1. tetragonal YLuP₂O₈ (I4̄m2, no. 119): DFT-PBE cell volume per atom 12.1 Å3/atom
2. tetragonal ordered Zr₀.₅Ti₀.₅NbN₂ (I4̄m2, no. 119): DFT-PBEsol cell volume per atom 10.6 Å3/atom
3. B2PSb (P-4m2), at 2 GPa: DFT (LDA) cell volume per atom 13.9 Å3/atom
4. tetragonal BaCu₂S₂ (I4/mmm, no. 139), -1.5% biaxial strain in the (001) plane: PET-MAD-S 1.6 (machine-learned potential) cell volume per atom 18.7 Å3/atom [lab value: unstrained BaCu2S2 (Pnma): volume 19.67 Å³/atom (diffraction)]
5. tetragonal WSiAs (P4/nmm, no. 129): DFT-r2SCAN cell volume per atom 15.4 Å3/atom
6. alpha-B₆O, -1% biaxial strain in the (0001) plane: DFT-PBEsol cell volume per atom 7.2 Å3/atom [lab value: unstrained B6O (R-3m): volume 7.37 Å³/atom (diffraction)]
7. L12 Pt₃Sn (Pm3̄m, no. 221), -1% biaxial strain in the (001) plane: DFT-PBEsol cell volume per atom 16.0 Å3/atom [lab value: unstrained Pt3Sn (Pm-3m): volume 16.00 Å³/atom (diffraction)]
8. Li (Fm-3m): DFT-r2SCAN cell volume per atom 20.1 Å3/atom [lab value: volume 21.35 Å³/atom (diffraction)]